HSE06 gives Ta₂TiZrN₄ (Pmm2, #25) a density of electronic states g(E) within roughly 0.4 eV on either side of the Fermi level of 0.276 states/eV per atom.
r2SCAN predicts that a neutral Te-on-Si antisite in Y₄SiPTe₂ (P2/m, #10) (cell size N_atoms = 32) has a mean outward NN displacement Δr around the defect of 0.178 Å and a largest displacement of a host atom of 0.187 Å.
PBEsol predicts that PdYGe₂ (Cmcm, #63) has a formation enthalpy of -0.79 eV atom⁻¹.
r2SCAN predicts that GaIn₂Cu₃Se₆ (C2, #5) has a formation enthalpy of -0.56 eV atom⁻¹.
BEEF-vdW gives a (110)-oriented surface of InFe₂Ti (P4/mmm, #123) (4.2 Å thin film) (remark: doubtful) a work function Φ of 4.41 eV.
N12 gives a slab model of the (100) surface of GaRuMg (roughly 10 angstroms thick, using the ordered phase's crystallographic axes) a calculated energy gap of 0.00 eV.
HSE06 predicts that a (101̄0)-oriented surface of SnPd₆La₂ (P3̄m1, #164) (9.9 Å thin film) (remark: doubtful: it includes the strain energy of another functional's geometry) has an E_surf of 1.19 J/m².
PBEsol predicts that In₂TlRbI₃Cl (Pm, #6) has a polycrystalline transverse sound velocity of 1.013 km s⁻¹ and a θ_D from elastic constants of 98.94 K.
LDA gives a slab model of the (110) surface of Ga₂Cs₂As₂O (thickness: approx. 8 Å, indexing: ordered cell, substitution: Tl for outermost Cs) a calculated energy gap of 1.23 eV.
LDA gives a (101̄0)-oriented surface of MoTiN₂ (P3̄m1, #164) (4.9 Å thin film) a density of electronic states g(E) within roughly 0.2 eV on either side of the Fermi level of 0.553 states/eV per atom.
PBEsol predicts that Ta substituting for Ge in GeCu2O4 (Fddd) (1 in 4) (remark: not the ground state) has a substitution energy of -3.71 eV.
HSE03 predicts that a (010)-oriented surface of Ga₃InN₂As₂ (Cm, #8) (3.6 Å thin film) has a calculated E_g^dir of 2.477 eV.
MACE-MPA-0 (machine-learned potential) gives a (100)-oriented surface of Co₃Fe₄ (I4/mmm, #139) (4.2 Å thin film) an E_surf of 2.65 J/m².
HSE12 predicts that AuVNb (Cmmm, #65) has a compression modulus of 194 GPa.
r²SCAN+rVV10 predicts that CaRhCoP2 (I-4m2) has a density of electronic states g(E) within roughly 0.4 eV on either side of the Fermi level of 0.428 states/eV per atom, a degree of spin polarisation around E_F of 19.36 % and a largest single-site spin moment (m_max) of 1.112 μ_B.
LDA gives Cd4Mg3ZnS2Te6 (Cm) a calculated energy gap of 0.72 eV.
PBEsol predicts that GaSnBi (I4mm) has a min. optical phonon freq. at Γ (imag. as negative) of 35.23 1/cm.
PBEsol predicts that a Sn substitutional on Ga in GaSr₄Si₃ (Pmm2, #25) (1 out of 4) has a substitution energy of -0.36 eV.
rSCAN predicts that a (100)-oriented surface of Al₄GaN₅ (I4̄, #82) (10.4 Å thin film) has an ionization energy of 6.00 eV.
SG4 gives a slab model of the (110) surface of Ga₂Pd₂PtRh (roughly 7 angstroms thick, using the ordered phase's crystallographic axes) a density of electronic states g(E) within roughly 0.2 eV on either side of the Fermi level of 0.603 states/eV per atom.
HSE06 gives a (001)-oriented surface of Ti₂Zr₂N₃ (C2/m, #12) (15.3 Å thin film) (remark: doubtful: it includes the strain energy of another functional's geometry) an E_surf of 2.10 J/m².
MACE-MPA-0 (machine-learned potential) gives a (100)-oriented surface of PdBaGeSi₂ (I4mm, #107) (8.8 Å thin film) an E_surf of 0.71 J/m².
r2SCAN predicts that the (11-20) surface of AgAuPdSn (P3m1) (7.7 Å film) has an average nearest-neighbor distance of 2.682 Å, a distance between the top and bottom atomic planes of the slab of 6.938 Å and a minimum interatomic distance of 2.603 Å.
BEEF-vdW predicts that a neutral missing Si atom in Al₄PdSi (I4₁/amd, #141) (cell size N_atoms = 48) has a density of electronic states g(E) within roughly 0.4 eV on either side of the Fermi level of 0.298 states/eV per atom.
HSE06 predicts that a (100)-oriented surface of Al₅Pd₂Ba (Immm, #71) (10.4 Å thin film) (remark: doubtful: it includes the strain energy of another functional's geometry) has an E_surf of 1.17 J/m².
PET-OMat-S (machine-learned potential) gives a neutral Cd interstitial in CdSnS2 (P4/mmm) (32-atom cell, from the pure elements) (remark: doubtful: it includes the strain energy of another functional's geometry) a formation energy of 2.56 eV.
M06-HF predicts that Na5AgAs2 (C2/m) has a calculated energy gap of 4.68 eV.
HSE06 gives In2Al5P4As3 (R3m) a calculated max. energy gap near E_F of 1.411 eV and a calculated energy of the lowest unoccupied state relative to the highest occupied state of 1.411 eV.
PET-MAD-S 1.6+D3(BJ) (machine-learned potential) predicts that a Ga substitutional on In (site 2 of 2) in AlIn₃Sb₄ (I4̄2m, #121) (1 out of 12) has a substitution energy of 0.05 eV.
TM gives Mo₃Ni₂O₈ (P6₃mc, #186) a largest single-site spin moment (m_max) of 1.618 μ_B. Measurements on it find an ordered moment of 1.47 μB (hexagonal, polar honeycomb M2Mo3O8 type, single crystal, for Ni, 2 K, single-crystal neutron diffraction).
mBEEF gives a Hf substitutional on Nb in cubic perovskite NbBaO₃ (1 out of 8) a density of electronic states g(E) within roughly 0.4 eV on either side of the Fermi level of 0.276 states/eV per atom.
r2SCAN gives CoHfGe₂ (P4/nmm, #129) an a of 3.772 Å and a c of 8.778 Å.